With LAK, we obtain for cubic CeO$_{2}$ (+2% uniaxial strain along [111]) an energy relative to the unstrained cell of 1.882 meV/atom and a uniaxial stress, positive in tension of 2.509 GPa. Calculations on Ba$_{2}$N (R-3m) (+2% biaxial strain in the (0001) plane) with DFT-LDA yield a density of states within about 0.2 eV of the Fermi level of 0.665 states/eV per atom and a mean Fermi velocity of 2.744 10⁵ m/s. Calculations on GeSi3 (Fmm2) with r2SCAN meta-GGA yield a lattice constant a of 3.878 Å, a lattice constant b of 9.441 Å, a lattice constant c of 9.547 Å, a density of 2.981 g/cm³, a mean distance to the nearest neighbour of 2.362 Å and a shortest distance from Ge to its first shell of neighbours of 2.381 Å. With DFT (PBE), we obtain for Ga$_{3}$Pt$_{2}$ (P-3m1) (remark: doubtful: it includes the strain energy of another functional's geometry) a formation energy of -0.57 eV/atom. Calculations on InI (Cmcm) with DFT (PBEsol) yield an elastic Debye temperature of 141.9 K. As measured, ZrN (Fm-3m) has a plasma energy of 7.66 eV (film, 295 K, Drude-Lorentz fit to published optical spectra). Calculations on rock-salt ZrN (Fm-3m) with DFT-LDA yield a density of states within about 0.2 eV of the Fermi level of 0.326 states/eV per atom, a mean Fermi velocity of 10.37 10⁵ m/s, a Drude plasma energy (mean over directions) of 8.913 eV and a resistivity times mean free path, ρλ (mean over directions) of 6.585 10⁻¹⁶ Ω m². Experimentally, CTa (Fm-3m) has a volume of 11.04 Å³/atom (diffraction). Calculations on rock-salt CTa (Fm-3m) with DFT-LDA yield a volume of 10.8 Å³/atom. With revPBE, we obtain for BMo (P-6m2) a density of states within about 0.2 eV of the Fermi level of 0.891 states/eV per atom and a mean Fermi velocity of 4.194 10⁵ m/s. With PET-OMAD-S (machine-learned potential), we obtain for C$_{2}$SiTi (P3m1) (-2% uniaxial strain along [0001]) a volume of 11.5 Å³/atom. Experimentally, Al3Ti (I4/mmm) has a formation enthalpy of -34 kcal/mol. Calculations on D022 Al$_{3}$Ti with r2SCAN meta-GGA yield a formation energy of -0.44 eV/atom. Measurements on Ba (Im-3m) find a C44 of 9.5 GPa (300 K, inelastic neutron scattering) and a Poisson's ratio of 0.28 (A2, 298 K). With DFT-LDA, we obtain for Ba-I an elastic constant C44 of 12.19 GPa and a Poisson's ratio (Hill average) of 0.231. Calculations on YTlSe2 (R-3m) with GW (G0W0 from PBE) yield a calculated band gap of 1.81 eV. Calculations on alpha-quartz O$_{2}$Si (P3$_{1}$21) (-0.5% biaxial strain in the (0001) plane) with DFT (PBEsol) yield a strain normal to the (0001) plane of 0.109 %. With DFT (PBEsol), we obtain for BInP$_{2}$ (R-3m) a volume of 15.3 Å³/atom. Calculations on As$_{4}$BaPd$_{4}$Sr (Cmmm) with r2SCAN meta-GGA (remark: doubtful: it includes the strain energy of another functional's geometry) yield a formation energy of -0.83 eV/atom. Measurements on SiC (24-layer polytype, R3m) find a volume of 10.37 Å³/atom (diffraction). With r2SCAN+rVV10, we obtain for SiC (Imm2) a volume of 11.2 Å³/atom. In the lab, MgO3Ti (R-3) shows a band gap of 3.7 eV (298 K). Calculations on geikielite (MgO$_{3}$Ti) (R-3) with revPBE yield a calculated band gap of 3.69 eV. In experiments on unstrained AlN (wurtzite, P63mc), the band gap is 6.2 eV (298 K). Calculations on 2H-AlN (-1.5% uniaxial strain along [1-100]) with HSE06@PBE yield a calculated smallest direct gap of 5.646 eV. Measurements on In0.5Ga0.5N (alloy, wurtzite, P63mc) find a band gap of 1.75 eV (film, 295 K, optical absorption). Calculations on GaInN$_{2}$ (I-42d) with PBE0 yield a calculated smallest direct gap of 2.207 eV. As measured, LaNi2P2 (I4/mmm) has a volume of 15.47 Å³/atom (diffraction). With PET-OMat-S (machine-learned potential), we obtain for LaNi$_{2}$P$_{2}$ (I4/mmm) a volume of 15.6 Å³/atom. Measurements on unstrained InP (F-43m) find a bulk modulus of 72.7 GPa. Calculations on zinc-blende InP (+3% uniaxial strain along [001]) with DFT (PBEsol) yield a bulk modulus of 64 GPa. Calculations on Hg2ZnTe3 (P3m1) with r2SCAN meta-GGA yield a volume of 33.2 Å³/atom. In experiments on unstrained MgN2Sn (alloy, Fm-3m), the band gap is 2.3 eV. With DFT (PBEsol), we obtain for MgN$_{2}$Sn (R-3m) (on the lattice of MgGeN2) a calculated smallest direct gap of 3.693 eV. Calculations on BInN$_{2}$ (I-42d) with r2SCAN meta-GGA yield an electron effective mass of 0.32 m_e.